Measurements on Bi4Si3O12 (I-43d) find an optical gap of 4.35 eV (single crystal, transmission cut-off wavelength). Calculations on Bi4Si3O12 (space group I-43d) with DFT (LDA) yield a calculated band gap Eg of 3.90 eV.

Calculations on GaTaO4 (space group I4_1/amd) with MACE-MPA-0 (machine-learned potential) (remark: without LO-TO splitting) yield an ω_max(Γ) of 904 cm⁻¹.

Calculations on D023 HfAl3 (-1% uniaxial strain parallel to [001]) with PET-OMat-S (machine-learned potential) yield an average volume per atom of 17.1 Å3/atom.

Calculations on α-MgCl2 (under 4 GPa) with PBE+D3(BJ) (remark: without LO-TO splitting) yield an ω_max(Γ) of 368 cm⁻¹.

With DFT (PBEsol), we obtain for HfSnS4 (space group Cmmm) (at 3 GPa) an electronic DOS in a window of about ±0.2 eV centered on the Fermi energy of 0.071 states/eV per atom.

Calculations on Ti4CN3 (space group Cmmm) (uniaxially strained by +3.6% along [001], zero transverse strain) with DFT (PBE) yield an average nearest-neighbor distance ⟨dNN⟩ of 2.133 Å, a smallest first-neighbour distance of nitrogen of 2.137 Å and a longest N–neighbour distance in the first coordination sphere of 2.185 Å.

Calculations on L12 Ni3Fe with PW91 yield a compression modulus of 196 GPa.

With WC, we obtain for Ba2NiMoSe6 (space group Fm-3m) (under 6 GPa) (remark: doubtful) a net spin moment of 0.13 μ_B/atom.

In the lab, RuMnCoSi (alloy, Fm-3m) shows a saturation moment per atom of 0.98 μB (3 K, vibrating sample magnetometry). With WC, we obtain for RuMnCoSi (space group F-43m) a net spin moment of 1.00 μ_B/atom.

With PET-OMAD-S (machine-learned potential), we obtain for Ba3ZrTi2O9 (space group P4mm) (+1.5% biaxial strain in the (001) plane) an energy relative to the unstrained structure of 5.191 meV atom⁻¹ and an average in-plane stress (σxx + σyy)/2 (tensile > 0) of 4.282 GPa.

Calculations on Fe2Ni (space group P-3m1) with PW91 yield a formation enthalpy of 0.03 eV per atom.

With DFT (PBE), we obtain for SnSi6C7 (space group R3m) an average volume per atom of 11.3 Å3/atom.